We ran r2SCAN meta-GGA on a neutral chromium-on-aluminum antisite (Cr<sub>Al</sub>) in CrPt<sub>2</sub>Al (P4/mmm, no. 123) (32-atom simulation cell) and found that its largest atomic spin magnetic moment is 3.486 μ_B.

When TlMnAlF<sub>6</sub> (P312, no. 149) is calculated with DFT-LDA, the largest atomic spin magnetic moment is 4.860 μ_B.

We ran optB88-vdW+U on nickel(II) oxide (R-3m, no. 166) and found that its largest atomic spin magnetic moment is 1.725 μ_B. Experimentally, it has an ordered moment of 2 μB (rhombohedral, for Ni, neutron diffraction).

We ran HSE06 hybrid DFT on a neutral O vacancy in a sheet of VOF3 (40-atom cell) (remark: doubtful: two programs disagree under PBEsol) and found that its largest atomic spin magnetic moment is 1.512 μ_B.

We ran r2SCAN meta-GGA on a neutral chlorine-on-copper antisite (Cl<sub>Cu</sub>) in bandylite (H<sub>4</sub>CuBO<sub>4</sub>Cl) (44-atom simulation cell) and found that its largest atomic spin magnetic moment is 0.750 μ_B.

When cubic YMn3Al4O12 (Im-3, #204) is calculated with mBJ (remark: not the ground state), the largest atomic spin magnetic moment is 3.634 μ_B.

We ran HSEsol on the (001) surface of CaRuO3 (Pnma) (5.3 Å film) (remark: doubtful: the result may have an error that comes from the set-up or the analysis) and found that its largest atomic spin magnetic moment is 1.159 μ_B.

We ran HSEsol on a nanosheet of WV<sub>3</sub>Se<sub>8</sub> (Cm, no. 8) (thickness of 2 layers) and found that its largest atomic spin magnetic moment is 1.382 μ_B.

When the (100) surface of inverse trirutile Cr<sub>2</sub>WO<sub>6</sub> (d<sub>slab</sub> = 9.1 Å) is calculated with GGA-PBEsol (remark: not the ground state), the largest atomic spin magnetic moment is 2.423 μ_B.

When the (001) surface of iron(II) fluoride (Pbcn, no. 60) (d<sub>slab</sub> = 9.8 Å) is calculated with HSE06 hybrid DFT (remark: not the ground state), the largest atomic spin magnetic moment is 3.604 μ_B.

We ran r2SCAN+rVV10 on La<sub>2</sub>NiPtO<sub>6</sub> (C2/m, no. 12) (remark: not the ground state) and found that its largest atomic spin magnetic moment is 1.631 μ_B.

When cubic cesium silver iron chloride is calculated with r2SCAN meta-GGA (remark: not the ground state), the largest atomic spin magnetic moment is 4.035 μ_B. Experimentally, it has an ordered moment of 3.5 μB (for Fe, 1.5 K, neutron powder diffraction).

When BaCaMnTe<sub>3</sub> (Cmcm, no. 63) is calculated with GGA-PBEsol (remark: not the ground state), the largest atomic spin magnetic moment is 4.199 μ_B.

When the (10-10) surface of BaMnP<sub>2</sub>Se<sub>8</sub> (P-3, no. 147) (d<sub>slab</sub> = 10.5 Å) is calculated with r2SCAN+rVV10, the largest atomic spin magnetic moment is 3.486 μ_B.

We ran HSE06 hybrid DFT on Mn<sub>2</sub>Se<sub>3</sub> (R-3, no. 148) and found that its largest atomic spin magnetic moment is 4.123 μ_B.

When a sheet of MnS2O6F2 (P-3) (3 layers) is calculated with rVV10, the largest atomic spin magnetic moment is 4.363 μ_B.

We ran HSE06 hybrid DFT on NiCo2O4 (I41/amd) and found that its largest atomic spin magnetic moment is 1.712 μ_B.

We ran N12 on manganese gallate (C2/m, no. 12) (remark: not the ground state) and found that its largest atomic spin magnetic moment is 4.430 μ_B. Experiment gives MnGa2O4 (spinel, Fd-3m) an ordered moment of 3.6 μB (for Mn, Mn2+ on tetrahedral A sites, neutron diffraction).

When tungsten incorporated on the aluminum sublattice (W<sub>Al</sub>) (4-fold site) in theta-aluminum oxide (1 in every 12 substituted) is calculated with r2SCAN meta-GGA (remark: doubtful: two programs disagree under PBEsol), the largest atomic spin magnetic moment is 1.506 μ_B.

When a neutral antimony vacancy defect (Vac<sub>Sb</sub>) (site 2 of 3) in ordered AlAs<sub>0.25</sub>Sb<sub>0.75</sub> (P3m1, no. 156) (72-atom simulation cell) is calculated with HSE06 hybrid DFT, the largest atomic spin magnetic moment is 0.061 μ_B.

We ran PBEsol+U on the (110) surface of Ag<sub>2</sub>Cu<sub>3</sub>F<sub>8</sub> (C2/m, no. 12) (d<sub>slab</sub> = 5.1 Å) and found that its largest atomic spin magnetic moment is 0.001 μ_B.

We ran vdW-DF-cx on PbFe2HfO6 (Amm2) (remark: not the ground state) and found that its largest atomic spin magnetic moment is 3.961 μ_B.

When Cr<sub>4</sub>ZnGaS<sub>8</sub> (I-4m2, no. 119) is calculated with HSEsol, the largest atomic spin magnetic moment is 3.004 μ_B.

We ran GGA-PBEsol on Rb<sub>2</sub>FeI<sub>4</sub> (P2<sub>1</sub>, no. 4) and found that its largest atomic spin magnetic moment is 3.291 μ_B.

We ran GGA-PBEsol on Y<sub>2</sub>NiF<sub>8</sub> (C2/m, no. 12) and found that its largest atomic spin magnetic moment is 1.677 μ_B.

We ran GGA-PBEsol on a neutral silicon vacancy defect (Vac<sub>Si</sub>) in lithium metasilicate (Cmc2<sub>1</sub>, no. 36) (36-atom simulation cell) (remark: doubtful) and found that its largest atomic spin magnetic moment is 0.720 μ_B.

We ran r2SCAN meta-GGA on chromium incorporated on the tantalum sublattice (Cr<sub>Ta</sub>) in tantala (Pmmn, no. 59) (doped with 25% chromium) (remark: doubtful: differences from other cells or methods may come from unequal k-meshes, smearings or other settings) and found that its largest atomic spin magnetic moment is 0.893 μ_B.

We ran PBEsol+U+D3(BJ) on NpOSe (P4/nmm) and found that its largest atomic spin magnetic moment is 2.897 μ_B.

We ran GGA-PBEsol on a thin (110)-oriented layer of K<sub>2</sub>NiO<sub>2</sub> (about 11 Å thick, with manganese in place of the outermost nickel) (remark: doubtful: differences from other cells or methods may come from unequal k-meshes, smearings or other settings) and found that its largest atomic spin magnetic moment is 3.364 μ_B.

We ran r2SCAN meta-GGA on the (110) surface of HfCrRuAl (F-43m, no. 216) (d<sub>slab</sub> = 19.8 Å) and found that its largest atomic spin magnetic moment is 3.605 μ_B.

We ran GGA-PBEsol on the (100) surface of TbAgTe<sub>2</sub> (P-42<sub>1</sub>m, no. 113) (d<sub>slab</sub> = 6.9 Å) (remark: not the ground state) and found that its largest atomic spin magnetic moment is 5.832 μ_B.

We ran DFT-LDA on MnPtSe<sub>4</sub> (C2/m, no. 12) (remark: not the ground state; doubtful: the moment doesn't fit the electron count, so bands are partly filled on this k-mesh) and found that its largest atomic spin magnetic moment is 2.942 μ_B.